Calculated properties

1. MgNiGa (space group I4mm, tetragonal): hybrid DFT (HSE06) density of states within about 0.2 eV of the Fermi level 0.265 states/eV per atom, mean Fermi velocity 8.649 10⁵ m/s, shear modulus (Hill average) 51.55 GPa, Young's modulus (Hill average) 128.2 GPa, elastic constant C11 137.2 GPa, elastic constant C12 76.37 GPa
2. TaTiN (space group P31m): MACE-MPA-0 (machine-learned potential) (remark: without LO-TO splitting) highest zone-center phonon 519 cm⁻¹
3. PtSSe (space group P3m1, trigonal): DFT (LDA) (remark: doubtful: it relaxed to a cell whose proportions differ from the given one's by over 8%) volume 18 Å³ per atom
4. HgZnSn2Bi4 (space group I-4, tetragonal): r2SCAN+SOC density of states within about 0.2 eV of the Fermi level 0.133 states/eV per atom
5. C4Nb5Mo3 (space group Cm, monoclinic): DFT (PBEsol) bulk modulus 249 GPa
6. As3SbSe2Te4 (space group R3m, rhombohedral): HSE06+D3(BJ) formation energy 0.0 eV per atom
7. rhombohedral GeTe, -0.5% uniaxial strain along [1-100]: DFT (r2SCAN) (remark: without LO-TO splitting) highest zone-center phonon 159 cm⁻¹; vs lab value: unstrained GeTe (rhombohedral ferroelectric, R3m): highest zone-centre phonon 127 cm⁻¹ (Raman scattering)
8. HfNi2As2 (space group P-3m1, trigonal): DFT (LDA) volume 15 Å³ per atom
9. KCuCl2 (space group I-42d, tetragonal), -1.5% biaxial strain in the (001) plane: CHGNet 0.3.0 (machine-learned potential) volume 25 Å³ per atom
10. SrAg (space group Pm-3m, cubic), on the lattice of SrMg: DFT (r2SCAN) phonon-limited resistivity at 300 K 47 μΩ cm
11. Fr2MnI2Cl4 (space group I4/mmm, tetragonal), -1% biaxial strain in the (001) plane: optB88-vdW+U magnetic moment 0.3 μB per atom
12. Po3TeCl4 (space group Cm, monoclinic): r2SCAN+D3(BJ)-ATM electron effective mass 0.26 electron masses